First-principles data

| Compound | Space group | Case | lab value | Functional | Result |
|---|---|---|---|---|---|
| CuSiTb | P63/mmc, No. 194 | - | - | DFT-r2SCAN | formation energy per atom -0.74 eV per atom |
| Ti3V2Si3 | P63/mcm | (10-11) surface | - | DFT-r2SCAN | work function 3.73 eV |
| Na2O4SiZn | Pc, No. 7 | - | - | r2SCAN+rVV10 | bulk modulus 87 GPa |
| BaCa8La2Y2Hf16Cu6Te12Se | P4/mmm | - | - | DFT-r2SCAN | crystallographic density D_x 7.63 g cm⁻³; atomisation energy per atom 5.00 eV per atom; density of states at the Fermi level 0.334 per eV per atom |
| Al4B24BaGe2W24 | P-42m, No. 111 | - | - | DFT-r2SCAN | magnetic moment 0.00 μB per atom |
| MgO | Fm-3m | - | band gap = 7.8 eV | DFT-HSE06 | calculated minimum direct band gap 6.68 eV |
| YGaO3 | Pnma | - | - | r2SCAN+rVV10 | shear modulus of elasticity 79 GPa; Young's modulus of elasticity 207 GPa |
| S19Ti18 | Cm, No. 8 | - | - | DFT-r2SCAN | magnetic moment 0.00 μB per atom |
| Rb2(NO2)Br | Pbca | - | - | DD-r2SCANH with spin-orbit coupling | calculated electronic band gap 7.45 eV |
| SrLuGaSiO6 | P21/c | - | - | DFT-r2SCAN | crystallographic density D_x 5.73 g cm⁻³; energy above the lowest-energy combination of other phases 12 meV/atom; atomisation energy per atom 6.20 eV per atom |
| B2PaTc3 | P6/mmm, No. 191 | - | - | DFT-r2SCAN | bulk modulus 254 GPa |
| O7Ta2Zr | C2/c, No. 15 | - | - | HSEsol | calculated electronic band gap 4.88 eV |
| GeMgSm | I4/mmm, No. 139 | - | - | DFT-r2SCAN | volume per atom 23.2 Å3/atom |
| K8Sr8Sn8HCl38F | P1 | - | - | r2SCAN+rVV10 | formation energy per atom -2.12 eV per atom |
| Ce2O9Sr6 | Cmcm, No. 63 | - | - | DFT-r2SCAN | crystallographic density D_x 5.44 g cm⁻³; energy above the lowest-energy combination of other phases 28 meV/atom; atomisation energy per atom 5.75 eV per atom |
| AlCTi2 MAX phase | - | - | - | DFT-r2SCAN | magnetic moment 0.00 μB per atom |